rigid-ion Morse (force field) predicts that Ba2GeO4 (I4/mmm) (+1% uniaxial strain along [001]) has a volume of 15 Å³/atom. LDA gives LiGaTe2 (R-3m) a volume of 23 Å³/atom. When V (Im-3m) is measured, the volume is 13.73 Å³/atom (diffraction). HISS gives V (Im-3m) a volume of 13 Å³/atom. HSE06 gives Sc3Pd2Ru (P4/mmm) a volume of 17 Å³/atom. Measurements on unstrained YN (Fm-3m) find a volume of 14.65 Å³/atom (diffraction). WC gives B1 YN (+1.5% biaxial strain in the (001) plane) a volume of 15 Å³/atom. PBEsol gives TaRuNiCu (Pmmm) (-0.8% biaxial strain in the (001) plane) a volume of 13 Å³/atom. r²SCAN+D3(BJ) gives TaWSe3Te (P3m1) a volume of 23 Å³/atom. HSE12s+SOC gives RbTlS (R3m) a volume of 34 Å³/atom. vdW-DF3-opt1 gives Li2TlI3 (P-4m2) (at 3 GPa) a volume of 29 Å³/atom. SevenNet-l3i5 (machine-learned potential) gives Fe3CoMn2 (P4/mmm) a volume of 11 Å³/atom. HSE06 gives Mg2HgSSe2 (P3m1) a volume of 26 Å³/atom. MACE-MPA-0 (machine-learned potential) predicts that W2Cr3Fe (Amm2) has a volume of 13 Å³/atom. PET-OMAD-S (machine-learned potential) gives CaV2Ga4 (I4/mmm) a volume of 16 Å³/atom. r2SCAN predicts that TiSi2C3 (P63mc) has a volume of 11 Å³/atom. PET-MAD-S 1.6 (machine-learned potential) gives CaWS4 (I41/a) a volume of 24 Å³/atom. r2SCAN predicts that TeS (P1) (-2% biaxial strain in the (001) plane) (remark: doubtful: it relaxed to a cell whose proportions differ from the given one's by over 8%) has a volume of 30 Å³/atom.